Compound & Symmetry & Case & Theory & Remark & Result & measured \\
\hline
orthorhombic BaCdF4 & Cmcm & on the lattice of BaMgF4 & r²SCAN & - & theoretical smallest direct gap 4.713 eV & - \\
ScZrSn & I4mm & - & OFR2 & doubtful: it relaxed to a cell whose proportions differ from the given one's by over 8% & average volume per atom 22.2 A^3/atom & - \\
orthorhombic La2CuAsS5 & Ima2 & - & GW (G₀W₀@PBE) & - & theoretical smallest direct gap 2.465 eV & - \\
orthorhombic AgCu3Al4 & Cmmm & - & r2SCAN+SOC & - & average volume per atom 13.9 A^3/atom & - \\
orthorhombic Si2Ge3C & Imm2 & at 5 GPa & HSE06 & doubtful & theoretical energy gap 0.23 eV & - \\
CrPdNi4 & F-43m & - & AM05 & not the ground state & average DOS within approximately ±0.2 eV of the Fermi level 2.043 states/eV per atom; spin polarization ratio near the Fermi energy 53.66 %; largest local magnetic moment (spin contribution) 2.583 μB & - \\
tetragonal Fe3N2 & I4/mmm & +1.5% uniaxial strain along [100], other dimensions held & rev-vdW-DF2 & not the ground state & average DOS within approximately ±0.4 eV of the Fermi level 1.193 states/eV per atom; largest local magnetic moment (spin contribution) 2.502 μB & - \\
zinc-blende HgSe & - & - & r²SCAN & without LO-TO splitting & ω_max(Γ) 115 cm^-1 & highest zone-centre phonon = 132 cm⁻¹ (far-infrared reflectivity) \\
tetragonal ordered SrCuGe0.5Si0.5 & P4mm & - & HISS & - & theoretical energy gap 0.00 eV & - \\
orthorhombic V5Cr & Cmmm & - & MACE-MPA-0 (machine-learned potential) & - & average volume per atom 12.9 A^3/atom & - \\
rhombohedral Pb4GeS4Se & R3m & - & SevenNet-l3i5 (machine-learned potential) & without LO-TO splitting & ω_max(Γ) 234 cm^-1 & - \\
monoclinic ordered In0.25Al0.25Ga0.5Te0.25Se0.75 & Cm & - & rVV10 & - & average volume per atom 28.6 A^3/atom & - \\
tetragonal CaCo2BP & I4mm & - & HSE06 & - & average volume per atom 13.3 A^3/atom & - \\
tetragonal Ti4RhIn & P4/mmm & - & r2SCAN+D3(BJ) & - & average DOS within approximately ±0.2 eV of the Fermi level 0.572 states/eV per atom & - \\
monoclinic TiTe3 & P21/m & - & HSE12 & - & theoretical energy gap 0.00 eV & - \\
trigonal CaMg2Sb2 & P-3m1 & - & BLYP & - & average volume per atom 30.0 A^3/atom & volume = 28.51 Å³/atom (diffraction) \\